Simulation summary

ScGaN2 (P-3m1)
functional: DFT-HSE06
calculated smallest direct gap: 2.077 eV

hexagonal YAlO3
functional: HSE06@PBE
calculated smallest direct gap: 5.749 eV

PbHgSeTe (P6_3mc), +2.4% equibiaxial strain in (0001), other strain components zero
functional: DFT-HSE06
calculated smallest direct gap: 0.768 eV

Na4LiF5 (I4/mmm), biaxially strained by +2% in the (001) plane
functional: DFT-PBE
calculated smallest direct gap: 5.916 eV

Sc2PbZrO6 (Pmn2_1)
functional: DFT-PBE
calculated smallest direct gap: 3.058 eV

GeSi2O6 (C222), uniaxially strained by -0.5% along [001]
functional: GLLB-SC
calculated smallest direct gap: 8.240 eV

MgTiO3 (P4mm)
functional: rSCAN
calculated smallest direct gap: 3.812 eV
measured: MgTiO3 (geikielite, R-3): band gap 3.7 eV

SnTeO4 (Cmmm)
functional: GW (G₀W₀@PBE)
calculated smallest direct gap: 2.642 eV

BaAl2ZrSe6 (I-42m)
functional: DFT-HSE06
calculated smallest direct gap: 0.220 eV

GeZrO4 (Pmmn)
functional: DFT (LDA)
calculated smallest direct gap: 1.310 eV

La2BiAlO6 (I4/m)
functional: DFT-PBEsol
calculated smallest direct gap: 2.537 eV

CuAlBr4 (Cmmm)
functional: PBE+D4+U
calculated smallest direct gap: 1.052 eV
measured: CuAlBr4 (P-42c): optical gap 4.39 eV (powder, diffuse reflectance onset)

wurtzite GaAs (P63mc), -0.75% biaxial strain in the (0001) plane
functional: DFT-HSE06
calculated smallest direct gap: 1.330 eV
measured: unstrained GaAs (F-43m): band gap 1.42 eV (300 K, bulk)

3C-SiC, applied [001]–[110] shear of +1.2%
functional: B3LYP
calculated smallest direct gap: 6.255 eV
measured: unstrained SiC (cubic, F-43m): smallest direct gap 6.0 eV (300 K)

HfSSe (P2/m)
functional: HSE06@PBE
calculated smallest direct gap: 1.462 eV

InGaSe2 (P63mc), -1% biaxial strain in the (0001) plane
functional: HSE06@PBE
calculated smallest direct gap: 1.314 eV

PbZnS2 (P-6m2)
functional: DFT-HSE06
calculated smallest direct gap: 0.998 eV

Hg6S5Se (P3m1), at the lattice parameters of Cd6S5Se
functional: DFT-HSE06
calculated smallest direct gap: 0.165 eV

TlHClF (Ima2)
functional: DFT-HSE06
calculated smallest direct gap: 3.749 eV

AlN (Fm-3m), biaxially strained by -1.6% in the (111) plane
functional: DFT-HSE06
calculated smallest direct gap: 7.729 eV
measured: AlN (F-43m): smallest direct gap 5.93 eV (film, spectroscopic ellipsometry)

Ga6PAs5 (P3m1), biaxially strained by -2.4% in the (10-10) plane
functional: DFT-r2SCAN
calculated smallest direct gap: 0.794 eV

rhombohedral BaTiO3 (R3m)
functional: DFT-PBE
calculated smallest direct gap: 2.693 eV
measured: BaTiO3 (tetragonal, P4mm): smallest direct gap 3.13 eV (single crystal, 298 K, from k^2 extrapolation, optical absorption edge)

Hf2Si3C5 (P3m1), +3% equibiaxial strain in (11-20), other strain components zero
functional: HSE06@PBE
calculated smallest direct gap: 1.948 eV

LiBiS2 (R-3m)
functional: DFT-PBEsol
calculated smallest direct gap: 1.325 eV

MgHgF4 (Cmmm), biaxially strained by -0.8% in the (100) plane
functional: HSE06@PBE
calculated smallest direct gap: 4.394 eV

Ga4PAs2Sb (I-42m)
functional: DFT-HSE06
calculated smallest direct gap: 1.357 eV

GeSnO2 (P4mm)
functional: mBJ
calculated smallest direct gap: 2.333 eV

CdHg2Te3 (C2)
functional: HSE06@PBE
calculated smallest direct gap: 0.980 eV

Pb2SnTiO6 (P4/mmm), at 9 GPa
functional: DFT-PBE
calculated smallest direct gap: 1.819 eV

HfSn3O8 (Pm)
functional: PBE0
calculated smallest direct gap: 4.705 eV

Li6O2ClBr (P4/mmm), +3.6% uniaxial strain along [001]
functional: GW (G₀W₀@PBE)
calculated smallest direct gap: 6.522 eV

thenardite-type Ag2SO4
functional: DFT-PBEsol
calculated smallest direct gap: 1.366 eV